DFT results

[PET-MAD-S 1.6 (machine-learned potential)] Sr3BPO3 (P63/mmc): direction-averaged lattice contribution to the thermal conductivity at 300 K = 3.168 W/mK, basal-plane (⊥ c) lattice thermal conductivity at T = 300 K = 3.301 W/mK, lattice thermal conductivity in the c direction at 300 K = 2.903 W/mK, average κL at 300 K (isotopically pure) = 3.188 W/mK
[DFT-LDA] Pt3NbS6Se2 (P3m1): N(E) within ~0.4 eV of EF = 0.237 states/eV per atom
[DD-r2SCANH+SOC] cadmium zinc selenide Cd2Zn3Se5 (R3m): theoretical direct band gap = 1.983 eV
[optB88-vdW] Sb2Al3As5 (I-4m2), at 3 GPa: N(E) within ~0.2 eV of EF = 0.172 states/eV per atom
[r2SCAN+rVV10] intermetallic Ta2CrRh9 (P-3m1): total magnetic moment per atom = 0.2 μ_B/atom
[PET-OMat-S (machine-learned potential)] C49 HfSi2 (Cmcm), +0.5% biaxial strain in the (010) plane: volume = 16 Å³ per atom; vs experiment: unstrained HfSi2 (Cmcm): volume = 16.23 Å³/atom (diffraction)
[r2SCAN meta-GGA] AlGa3P2Sb2 (C2), -3% biaxial strain in the (100) plane, other dimensions held: static relative permittivity = 12
[HSE06+BSE] LuScGe2O7 (C2): refractive index at λ = 589 nm from the Bethe–Salpeter equation = 1.961
[r2SCAN meta-GGA] intermetallic LaPt2Mg2 (P4/mmm): product of resistivity and electron mean free path along the c direction = 18.86 10⁻¹⁶ Ω m²
[r2SCAN meta-GGA] potassium cyanide (KCN) (Pnma): enthalpy of formation = -0.3 eV per atom; vs experiment: KCN (Fm-3m): formation enthalpy = -113 kJ/mol (298 K)
[AM05] rubidium potassium oxide RbKO (R-3m) (remark: doubtful): hole effective mass (harmonic mean over directions) = 3.123 m₀
[DFT (PBEsol)] GaAl3N2Bi2 (Cmm2), on the lattice of GaAl3N2Sb2: N(E) within ~0.2 eV of EF = 0.235 states/eV per atom